Q: What does HSE06 hybrid DFT give for PtCu3 (space group Pm-3m) (+2% uniaxial strain along [110])?
A: The volume per atom is 12.9 A^3/atom.

Q: What does r²SCAN+D4 give for BaMg2As2O8 (space group R-3) (at 4.5 GPa)?
A: The volume per atom is 12.0 A^3/atom.

Task: estimate the DFT-LDA result for Cu$_{3}$AgCl$_{4}$ (space group I$\bar{4}$2m).
Answer: volume per atom 19.4 A^3/atom

Task: estimate the MACE-MPA-0 (machine-learned potential) result for germanium dioxide (GeO$_{2}$) (space group Fm$\bar{3}$m).
Answer: volume per atom 9.3 A^3/atom
When GeO2 (P42/mnm) is measured, the volume is 9.20 Å³/atom (diffraction).

Q: What does HSE06 hybrid DFT give for Sr$_{2}$MnZnO$_{2}$S$_{2}$ (space group Cm)?
A: The volume per atom is 19.7 A^3/atom.

Q: What does DFT-LDA give for TaNi$_{2}$ (space group Immm)?
A: The volume per atom is 12.4 A^3/atom.
In experiments on TaNi2 (I4/mmm), the volume is 13.23 Å³/atom (diffraction).

Task: estimate the r2SCAN meta-GGA result for V$_{2}$In$_{2}$N (space group R$\bar{3}$m).
Answer: volume per atom 15.7 A^3/atom

Q: What does DFT (PBEsol) give for LiMgZrAu (space group F$\bar{4}$3m)?
A: The volume per atom is 17.5 A^3/atom.

Q: What does DFT-LDA give for Cu4ZrS4 (space group I-42m) (+1.6% biaxial strain in the (110) plane)?
A: The volume per atom is 17.6 A^3/atom.

Q: What does DFT-LDA give for LiMgTlO$_{3}$ (space group Imm2)?
A: The volume per atom is 10.9 A^3/atom.

Q: What does PET-OMAD-S (machine-learned potential) give for SrP (space group C2/m)?
A: The volume per atom is 29.7 A^3/atom.
In the lab, SrP (P-62m) shows a volume of 28.14 Å³/atom (diffraction).

Q: What does PET-MAD-S 1.6 (machine-learned potential) give for Tl4InBr3I2 (space group C2/m)?
A: The volume per atom is 39.8 A^3/atom.

Task: estimate the PET-OMAD-S+D3(BJ) (machine-learned potential) result for CsKNaLiTe$_{2}$ (space group Pmm2).
Answer: volume per atom 32.2 A^3/atom

Task: estimate the r2SCAN meta-GGA result for Rb4AuBr3 (space group Cmmm).
Answer: volume per atom 41.8 A^3/atom

Task: estimate the HSE06+D3(BJ) result for WMo3Se8 (space group P-6m2) (+1.5% uniaxial strain along [11-20]).
Answer: volume per atom 19.0 A^3/atom

Q: What does DFT (PBEsol) give for triclinic NaAuCdSiS₂Se₂ (space group P1, no. 1)?
A: The volume per atom is 23.6 A^3/atom.